Computed values

* CoCuAl$_{3}$(11$\bar{2}$0) surface in No. 156, slab thickness = 8.1 Å: optB86b-vdW workfunction 4.8 eV
* E-phase TiNiSi(001) surface, slab thickness = 7.0 Å: PBEsol workfunction 4.0 eV
* hcp hafnium metal(10$\bar{1}$0) surface in No. 194, slab thickness = 21.9 Å: rev-vdW-DF2 workfunction 4.1 eV; vs experimental value: Hf (hcp, P63/mmc): work function = 3.6 eV (polycrystal)
* molybdenum digermanide, (001) slab, thickness ~12 Å, Al replacing the outermost Ge atoms: PBEsol+SOC workfunction 3.5 eV
* PtSi$_{4}$(101) surface in No. 125, slab thickness = 5.4 Å: PBE workfunction 4.8 eV
* orthorhombic nickel monogermanide(001) surface, slab thickness = 8.6 Å: PBEsol workfunction 4.6 eV
* graphite (carbon) in No. 194, 2D form, 3 layers thick: TPSS (remark: doubtful) workfunction 4.1 eV; vs experimental value: C (P63/mmc): work function = 4.8 eV (film, 7 layers, Kelvin probe force microscopy in ultra-high vacuum)
* Fe2O3 in R-3c, (0001) surface, 8.9 Å film: PBEsol workfunction 3.8 eV; vs experimental value: work function = 4.5 eV (α, single crystal, (0001) face, ion-bombarded surface)
* Li$_{3}$Al$_{2}$(0001) surface in No. 166, slab thickness = 9.4 Å: r²SCAN workfunction 4.2 eV
* tetragonal gadolinium dicarbide(110) surface, slab thickness = 7.8 Å: r2SCAN+rVV10 (remark: not the ground state) workfunction 2.6 eV
* rock-salt NbC in Fm-3m, (001) surface, 17.9 Å film: r²SCAN workfunction 3.6 eV; vs experimental value: NbC (Fm-3m): work function = 3.8 eV
* CaCo$_{2}$As$_{2}$, (101) slab, approximately 7 Å thick, indexed in the ordered unit cell, with Sb on the outermost As sites: SCAN workfunction 4.5 eV
* niobium subcarbide, (10$\bar{1}$0) slab, with a thickness of about 11 Å: r²SCAN workfunction 3.3 eV
* B20 manganese monogermanide(001) surface, slab thickness = 7.0 Å: PBEsol workfunction 4.4 eV
* NaGa$_{4}$, (100) slab, with a thickness of about 8 Å: PBEsol workfunction 3.9 eV
* HfPtSi(001) surface in No. 62, slab thickness = 3.8 Å: PBE workfunction 3.6 eV